Computed values

| Compound | Space group | Case | experiment | Theory | Result |
|---|---|---|---|---|---|
| GeO4Zn2 | #74 | - | GeO4Zn2 (R-3): band gap 4.68 eV | DFT-PBEsol | calculated smallest direct gap 1.353 eV |
| GeSi7 | #25 | - | - | DFT-PBEsol | calculated smallest direct gap 0.551 eV |
| zinc-blende SiGe | F-43m | +1.2% shear strain between [001] and [110] | - | r²SCANh | calculated smallest direct gap 2.679 eV; energy relative to the unstrained cell 0.747 meV/atom; shear stress 0.944 GPa |
| HNSr2 | #164 | - | - | DD-r²SCANH | calculated smallest direct gap 3.007 eV |
| rubidium gold arsenide Rb2AuAs | #63 | - | - | evGW0@r²SCAN | calculated smallest direct gap 1.897 eV |
| zirconium sulfide ZrS3 | #11 | -1.5% uniaxial strain along [010] | unstrained ZrS3 (ZrSe3 type, P21/m): smallest direct gap 2.57 eV (single crystal, E perpendicular to b, optical absorption) | r²SCAN+D3(BJ) | calculated smallest direct gap 1.436 eV |
| GeN4SiZn2 | #121 | -3% uniaxial strain along [001] | - | hybrid DFT (HSE06) | calculated smallest direct gap 3.328 eV |
| rubidium magnesium antimonide RbMg4Sb3 | #123 | at 4 GPa | - | WC | calculated smallest direct gap 0.716 eV |
| B2F10Li3Na | #12 | -0.5% biaxial strain in the (001) plane | - | evGW0@r²SCAN | calculated smallest direct gap 12.76 eV |
| magnesium oxide MgO | #156 | on the lattice of ZnO | unstrained MgO (rock-salt, Fm-3m): band gap 7.8 eV (approximate) | DFT (r2SCAN) | calculated smallest direct gap 4.384 eV |
| AlPS4 | #82 | - | - | HSE06+D3(BJ) | calculated smallest direct gap 3.816 eV |
| barium magnesium oxide BaMgO2 | #129 | at 8 GPa | - | SCAN0 | calculated smallest direct gap 5.445 eV |
| lead oxide PbO | #87 | - | PbO (P4/nmm): smallest direct gap 2.84 eV (300 K, optical absorption) | HISS | calculated smallest direct gap 2.991 eV |
| GeO2 | #9 | - | GeO2 (rutile, P42/mnm): optical gap 5.35 eV (direct-allowed transition) | DD-RSH-CAM | calculated smallest direct gap 8.542 eV |
| magnesium copper aluminum selenide Mg2CuAlSe4 | #121 | +1.5% biaxial strain in the (100) plane | - | AM05 | calculated smallest direct gap 1.399 eV |
| B2Ga2P3Sb | #160 | - | - | DFT-PBEsol | calculated smallest direct gap 0.546 eV |